Computed values

crystal	symmetry	case	experiment	theory	remark	result
triclinic AlCdGaSe3Te	P1, #1	(100) in-plane biaxial strain of -1.5%	-	SOGGA11-X	-	computed smallest direct gap 4.201 eV
HfAuZnIn	F-43m	-	-	r²SCAN+rVV10	-	density of states within about 0.2 eV of the Fermi level 0.283 states/eV per atom
rhombohedral dimolybdenum carbide	R-3m, #166	-	-	DFT-HSE06	-	density of states within about 0.2 eV of the Fermi level 0.381 states/eV per atom; mean Fermi velocity 7.063 10⁵ m/s
cubic In3Sc	Fm-3m, #225	-	-	DFT-HSE06	-	computed band gap 0.00 eV
orthorhombic N3SrTi2	Immm, #71	-	-	DFT-PBEsol	-	density of states within about 0.2 eV of the Fermi level 0.339 states/eV per atom; shear modulus (Hill average) 106.6 GPa; Young's modulus (Hill average) 266.9 GPa; Drude plasma energy (mean over directions) 2.955 eV; resistivity times mean free path, ρλ (mean over directions) 21.19 10⁻¹⁶ Ω m²; Poisson's ratio (Hill average) 0.252
cubic Hf3NTa	Pm-3m, #221	-	-	MS0	-	volume 17.1 Å³/atom
tetragonal zircon BiVO4	I41/amd	-	-	GW (G0W0@PBE)	-	computed band gap 4.12 eV
BeHg3S2Se2	Fmm2	-2% biaxial strain in the (001) plane	-	DFT-PBEsol	-	lowest optical phonon at the zone centre (negative if imaginary) 21.72 cm⁻¹
tetragonal AlCd2NaS4	I-42m, #121	-	-	DFT-PBEsol	-	elastic Debye temperature 243.3 K
monoclinic AsBi3NbTa3	Cm, #8	-	-	PET-OMAD-S (machine-learned potential)	-	bulk modulus 128 GPa
Ta10CoRh	I4/mmm	-	-	DFT-r2SCAN	-	density 16.05 g/cm³; mean distance to the nearest neighbour 2.789 Å; lattice constant a 4.575 Å; lattice constant c 19.49 Å; mean distance from Rh to its 8 nearest neighbours 2.747 Å; mean distance from Co to its 8 nearest neighbours 2.747 Å
rhombohedral InO6Sc3	R-3, #148	-	-	PET-MAD-S 1.6 (machine-learned potential)	-	volume 12.6 Å³/atom
tetragonal Be2S4SeZn3	I-4m2, #119	-	-	DFT-PBEsol	-	bulk modulus 82 GPa
Cu2S	C2/m	-	Cu2S (γ): band gap = 1.26 eV (80 K, indirect, converted from CdS, transmission and reflection)	DFT (LDA)	-	computed band gap 0.00 eV
monoclinic Ba2PbSSe3Sn	Pm, #6	-	-	optPBE-vdW	-	volume 32.6 Å³/atom
hexagonal BaCdOSe	P63mc, #186	-	-	r²SCAN+rVV10	-	energy of formation -1.89 eV/atom
tetragonal AgBiOSe	P4/nmm, #129	(110) in-plane biaxial strain of +3%	-	SevenNet-l3i5+D3(BJ) (machine-learned potential)	-	energy relative to the unstrained cell 13.03 meV/atom; mean in-plane stress, positive in tension 3.630 GPa
orthorhombic Mo2PSn	Pmn21, #31	in the Mo2AsP lattice	-	DFT-PBEsol	-	computed band gap 0.00 eV
orthorhombic Mg3O5Zn2	Immm, #71	-	-	rMGGAC	-	computed smallest direct gap 3.907 eV
tetragonal AgCa2	I4/mcm, #140	-	-	DFT-r2SCAN	-	volume 31.0 Å³/atom
orthorhombic Ba3CdSrZn	Amm2, #38	-	-	DFT-PBEsol	-	bulk modulus 17 GPa
trigonal Cd2MgS3	P3m1, #156	-	-	CAM-B3LYP	-	volume 24.6 Å³/atom
rhombohedral AgAsBa2	R-3m, #166	-	-	DFT-r2SCAN	-	density 4.744 g/cm³; mean distance to the nearest neighbour 3.346 Å; lattice constant a 4.818 Å; lattice constant c 23.90 Å; mean distance from the As site to its 6 nearest neighbours 3.264 Å
α-quartz germanium dioxide	P3221, #154	-	C11 = 64 GPa (single crystal, Brillouin scattering), C12 = 22 GPa (single crystal, Brillouin scattering), C13 = 32 GPa (single crystal, Brillouin scattering), C33 = 118 GPa (single crystal, Brillouin scattering); GeO2 (amorphous, vitreous): Young's modulus = 45 GPa (77 K); GeO2 (rutile, P42/mnm): shear modulus = 150.9 GPa (293 K, Hill average of single-crystal elastic constants, ultrasonic pulse)	PET-OMAD-S (machine-learned potential)	-	shear modulus (Hill average) 24.19 GPa; Young's modulus (Hill average) 59.22 GPa; elastic constant C11 53.32 GPa; elastic constant C12 20.04 GPa; elastic constant C13 21.63 GPa; elastic constant C33 101.4 GPa
tetragonal AuHf2Mn	P4/mmm, #123	in the Hf2MoAu lattice	-	HSE12s	-	density of states within about 0.2 eV of the Fermi level 0.509 states/eV per atom; mean Fermi velocity 4.184 10⁵ m/s
GaB3N3As	P3m1	-	-	PET-OMAD-S (machine-learned potential)	-	bulk modulus 216 GPa
orthorhombic Co4Ge4Zr3	Immm, #71	-2.4% biaxial strain parallel to (001), zero out-of-plane strain	-	DFT-HSE06	-	computed band gap 0.00 eV
rhombohedral F8Na6Sr	R-3, #148	-	-	DFT-PBEsol	-	computed smallest direct gap 5.491 eV
zinc-blende gallium nitride	-	-3% biaxial strain parallel to (110), zero out-of-plane strain	unstrained GaN (zincblende, F-43m): refractive index = 2.5 (at 413 nm)	HSE06+BSE	-	refractive index at 589 nm with excitons 2.436
Sr2GaGe	Amm2	-	-	DFT-PBEsol	doubtful	phonon-limited resistivity at 300 K 81.2 μΩ cm
Cd2Sn2PSb3	C2	-	-	HISS	-	mean electron mass 0.05 m_e
tetragonal Li2O4PbZn	I-42m, #121	in the Li2CdPbO4 lattice	-	evGW@r²SCAN	-	computed band gap 2.18 eV